Calculated properties

formula & space group & case & method & remark & net magnetic moment [μB/atom] & measured \\
\hline
CoNiAl$_2$ & P4/mmm & keeping the CoNiZn$_2$ lattice & r2SCAN meta-GGA & - & 0.2 & - \\
B19 TiAu martensite & - & biaxially strained by +1.5% in the (001) plane & AM05 & - & 0.2 & - \\
Mn$_4$Co$_3$Ni & P4/mmm & - & HSE06 hybrid DFT & doubtful: the cell isn't fully relaxed & 2.6 & - \\
V$_2$AlZn$_5$ & C222 & - & DFT-LDA & - & 0.4 & - \\
TaNiCo$_4$ & F$\bar{4}$3m & - & r2SCAN meta-GGA & - & 1.0 & - \\
MnGaF6 & R-3 & - & r2SCAN meta-GGA & - & 0.5 & - \\
Pd$_4$NiAu & P4/mmm & - & r2SCAN meta-GGA & doubtful & 0.3 & - \\
MnNi$_2$O$_6$ & P$\bar{3}$1m & - & DFT (PBEsol) & - & 0.3 & - \\
TaTi$_2$Fe$_3$Co$_3$Si$_3$ & Imm2 & - & r2SCAN meta-GGA & - & 0.3 & - \\
MnFePt$_4$Ni$_4$ & P2/m & - & DFT (PBEsol) & not the ground state & 0.9 & - \\
Lu$_2$Mn$_3$NiSi$_4$ & C222 & - & HSE06 hybrid DFT & - & 1.2 & - \\
NaLaVO$_4$ & P4/nmm & ε_[001] = -0.75%, uniaxial & optB88-vdW & not the ground state & 0.1 & - \\
CoAuCu & P3m1 & +3% biaxial strain in the (11-20) plane, other dimensions held & r²SCAN+rVV10 & - & 0.7 & - \\
MoNi$_4$ & R$\bar{3}$m & - & BEEF-vdW & - & 0.4 & - \\
Cu2Sb-type MnAlGe & P4/nmm & biaxially strained by +2% in the (110) plane & DFT (PBEsol) & - & 0.6 & MnAlGe (P4/nmm): net moment = 0.567 μB/atom (extrapolated to 0 K, by magnetisation measurements, on a single crystal) \\
TiMnPt$_2$ & I4/mmm & - & HISS & - & 1.2 & - \\